Computed values

With B3LYP, we obtain for neodymium telluride (Nd2Te3) (Pnma) a volume of 35 Å^3/atom. Experiment gives Nd2Te3 (Pnma) a volume of 31.72 Å³/atom (153 K, diffraction). Calculations on Cd4P2I3 (Pbca) with r2SCAN-L yield a volume of 30 Å^3/atom. In experiments on it, the volume is 28.83 Å³/atom (diffraction). With rev-vdW-DF2, we obtain for columbite-type NiNb2O6 a volume of 11 Å^3/atom. Experimentally, NiNb2O6 (Pbcn) has a volume of 11.16 Å³/atom (diffraction). With r2SCANh, we obtain for cesium magnesium tin selenide (Cs2MgSn3Se8) (P212121) a volume of 35 Å^3/atom. Measurements on it find a volume of 33.29 Å³/atom (293 K, diffraction).